Calculated properties

| crystal | symmetry | case | measured | theory | remark | volume [Å³/atom] |
|---|---|---|---|---|---|---|
| vanadium tantalum germanide VTaGe4 | Pmc21 | +2% [001] uniaxial strain | - | PBEsol | - | 16.0 |
| wurtzite ZnSe | P63mc | initialized in the wurtzite phase | volume = 22.39 Å³/atom (diffraction) | SevenNet-0+D3(BJ) (machine-learned potential) | - | 22.8 |
| B3 AlAs | - | ε_biax = +1% in the (001) plane | unstrained AlAs (F-43m): volume = 22.67 Å³/atom (diffraction) | PBEsol | - | 23.7 |
| ordered Ge0.7Si0.3 | R3m | - | - | PET-OMat-S (machine-learned potential) | - | 22.7 |
| GeBiGaSe4 | I-4m2 | - | - | PBE | - | 25.4 |
| ordered Sr0.5Ca0.5O | P4/mmm | - | - | PBEsol | - | 15.4 |
| Si2N2O | Cmc21 | - | volume = 11.81 Å³/atom (diffraction) | r²SCAN | - | 11.9 |
| dysprosium manganese gallium germanide DyMn6GaGe5 | P-6m2 | - | - | PBE | - | 14.6 |
| potassium strontium lanthanum oxide K2Sr3La2O7 | Immm | - | - | PBEsol | - | 18.1 |
| magnesium sulfide MgS | P63mc | - | MgS (Fm-3m): volume = 17.61 Å³/atom (diffraction) | MACE-MPA-0+D3(BJ) (machine-learned potential) | - | 22.4 |
| hexagonal FeTe | P63/mmc | - | volume = 17.67 Å³/atom (diffraction) | PBE | - | 18.6 |
| ZnSiS3 | Cc | -1.5% [001] uniaxial strain | - | PBEsol | - | 20.2 |
| strontium palladium gold germanide Sr2PdAu3Ge4 | Ibam | Ibam-type order, 25% pairs of dissimilar atoms | - | r²SCAN | - | 21.0 |
| ordered CdSe0.4Te0.6 | I-4m2 | - | - | PET-OMAD-S+D3(BJ) (machine-learned potential) | - | 30.6 |
| GaFeO3 | R32 | +1.2% biaxial strain in the (11-20) plane | - | CHGNet 0.3.0 (machine-learned potential) | not the ground state | 10.5 |
| Zr3Hf2CN4 | I4mm | - | - | PBE | - | 12.1 |
| ordered Zr0.5Ti0.5O2 | Pmn21 | - | - | PET-MAD-S 1.6 (machine-learned potential) | - | 18.9 |
| ordered ZnSe0.4Te0.6 | R3m | - | - | Stillinger-Weber (force field) | - | 26.1 |
| palladium nickel germanide PdNi3Ge4 | Pm | -0.8% [100] uniaxial strain | - | PET-OMat-S (machine-learned potential) | - | 14.4 |
| Bi2SbSe3 | P3m1 | ε_biax = -1% in the (0001) plane | - | PBE+D3(BJ) | - | 28.1 |
| Hg5SSe4 | R3m | -1% uniaxial strain along [0001] | - | PET-MAD-S 1.6 (machine-learned potential) | - | 28.9 |
| InBN2 | R3m | at a pressure of 1 GPa | - | CHGNet 0.3.0 (machine-learned potential) | - | 10.3 |
| TiSiO4 | C2221 | - | - | rigid-ion Morse (force field) | - | 18.9 |
| PbHf3Se8 | Cmmm | - | - | PBEsol | - | 26.8 |
| Sn5SSe4 | R-3m | +1% biaxial strain in the (0001) plane | - | PET-OMAD-S (machine-learned potential) | - | 25.9 |
| zinc-blende TaC | - | - | TaC (Fm-3m): volume = 11.04 Å³/atom (diffraction) | PBEsol | - | 13.7 |
| ordered In0.75Ga0.25P | Pmm2 | - | - | MACE-MPA-0 (machine-learned potential) | - | 25.2 |
| Zn2Bi intermetallic | P6/mmm | - | - | RPBE+SOC | - | 23.4 |
| Sn3Ge3P5N3 | P-6 | - | - | PBEsol | - | 19.6 |
| FeCoPt2 intermetallic | I-4m2 | - | - | MACE-MPA-0 (machine-learned potential) | - | 13.8 |
| NbMoSe2S2 | P3m1 | P3m1 order with 10% unlike pairs | - | GFN1-xTB (tight binding) | - | 17.9 |
| Pt2Cu3Al5 intermetallic | P4/mmm | ε_biax = +1.5% in the (001) plane | - | PBE | - | 14.2 |